When CaZnSSe (space group P3m1) is calculated with DFT-LDA, the volume is 25 Å³ per atom.
We ran GGA-PBEsol on trigonal ZnSiN2 (space group P3m1) (+1.5% biaxial strain in the (0001) plane) and found that its volume is 11 Å³ per atom.
When monoclinic GaSc3O6 (space group Cm) is calculated with GGA-PBEsol, the volume is 11 Å³ per atom.
When hexagonal RuIr (space group P-6m2) (-2% biaxial strain in the (0001) plane) is calculated with PET-OMat-S (machine-learned potential), the volume is 14 Å³ per atom.
We ran rev-vdW-DF2 on CsPbFBr2 (space group P4/mmm) and found that its volume is 36 Å³ per atom.
We ran PET-OMat-S+D3(BJ) (machine-learned potential) on hexagonal WS2 (space group P63/mmc) (+1% biaxial strain in the (0001) plane) and found that its volume is 18 Å³ per atom. Measurements on unstrained WS2 (P63/mmc) find a volume of 17.68 Å³/atom (diffraction).
When tetragonal KNaMgF4 (space group I4mm) (-2.4% biaxial strain in the (001) plane) is calculated with GGA-PBEsol, the volume is 13 Å³ per atom.
When trigonal Hg4Se3Te (space group P3m1) is calculated with GGA-PBE, the volume is 32 Å³ per atom.
When CdIn2GeO6 (space group P-6m2) is calculated with MACE-MPA-0 (machine-learned potential), the volume is 14 Å³ per atom.
When rhombohedral Ga3BP4 (space group R3m) is calculated with DFT-LDA, the volume is 18 Å³ per atom.
We ran DFT-LDA on tetragonal Pb2ZrSnO6 (space group I4/m) (at 4 GPa) and found that its volume is 13 Å³ per atom.
When stannite-type Cu2MnSnS4 (+1.5% biaxial strain in the (100) plane) is calculated with PET-OMat-S (machine-learned potential), the volume is 21 Å³ per atom.